rock-salt CaS (#225) | vdW-DF-cx | volume per atom 23 A^3/atom; vs experimental value: volume 23.03 Å³/atom (diffraction)